{"compound": "rhombohedral ordered In0.5Al0.5P0.5Sb0.5", "space_group": "No. 160", "system": "neutral P vacancy, periodic cell with 28 atoms", "method": "r2SCAN", "average outward displacement of the defect's nearest neighbors [Å]": -0.258, "maximum displacement of a host atom from its unrelaxed position [Å]": 0.555}
{"compound": "tetragonal ordered Si0.25Ge0.75O2", "space_group": "No. 115", "method": "PBEsol", "mass per unit volume [g/cc]": 2.608, "average nearest-neighbor distance ⟨dNN⟩ [Å]": 1.673, "unit cell dimension a [Å]": 5.516, "lattice constant c [Å]": 7.826, "Si–neighbour distance averaged over the 4 closest atoms [Å]": 1.616, "Ge–neighbour distance averaged over the 4 closest atoms [Å]": 1.716}
{"compound": "Sn4Se5S3", "space_group": "Cm", "system": "sheet, 1 layer", "method": "vdW-DF2", "remark": "doubtful", "EA [eV]": 5.56}
{"compound": "AgP2BiSe6", "space_group": "R-3", "system": "sheet, 1 layer", "method": "GLLB-SC", "calculated lowest direct band-gap energy E_dir [eV]": 2.885, "experimental value": "bulk AgP2BiSe6 (R-3): smallest direct gap = 1.67 eV (20 K, micro-thermoreflectance)"}
{"compound": "tetragonal Ge2CO2", "space_group": "No. 119", "system": "atomically thin sheet, 3L", "method": "PBE+D3(BJ)", "EA [eV]": 5.95}
{"compound": "orthorhombic Fe2Co3Ni3", "space_group": "No. 47", "method": "EAM (force field)", "GH [GPa]": 60.42, "VRH Young's modulus [GPa]": 161.1}
{"compound": "Ga3Te2S", "space_group": "C2/m", "method": "PET-MAD-S 1.6+D3(BJ) (machine-learned potential)", "atomic volume [Å³ per atom]": 28.3}
{"compound": "monoclinic In2Ga4Se3S3", "space_group": "No. 8", "system": "atomically thin sheet, 2L", "method": "r²SCAN+D3(BJ)", "energy of cleavage [J/m^2]": 0.27}
{"compound": "orthorhombic ordered AlP0.6As0.4(100) surface", "space_group": "No. 44", "system": "thickness t = 7.9 Å", "method": "PBE", "EA [eV]": 4.24}
{"compound": "wurtzite InN", "space_group": "P63mc", "method": "PBE", "remark": "doubtful: it includes the strain energy of another functional's geometry", "ΔHf [eV per atom]": 0.00, "experimental value": "formation enthalpy = -4.6 kcal/mol, or -0.0997 eV/atom (wurtzite, 298 K)"}
{"compound": "monoclinic ordered Sb2Se0.5Te2.5", "space_group": "No. 8", "method": "PBE", "lowest Γ-point phonon frequency excluding acoustic modes (imaginary reported as negative) [cm⁻¹]": 33.41}
{"compound": "AuCuBi", "space_group": "P4/nmm", "system": "(100) surface, 10.5 Å film", "method": "LDA", "remark": "doubtful: it includes the strain energy of another functional's geometry", "γ_surf [J/m^2]": 0.87}
{"compound": "rhombohedral InBiPCl", "space_group": "No. 160", "system": "atomically thin sheet, 3L", "method": "PBE+D3", "remark": "doubtful", "workfunction [eV]": 5.59}
{"compound": "K2NiF4-type Ba2PbO4(001) surface", "system": "thickness t = 19.9 Å", "method": "optB88-vdW", "ionization energy [eV]": 3.67}
{"compound": "ZrAl3", "system": "(100) surface slab, ≈8 Å thick, Al → Ir substitution at the outermost Al sites", "method": "LDA", "workfunction [eV]": 4.48}
{"compound": "trigonal ordered InSe0.5S0.5", "space_group": "No. 156", "method": "PBE+D3(BJ)", "conduction-band effective mass [m_e]": 0.10}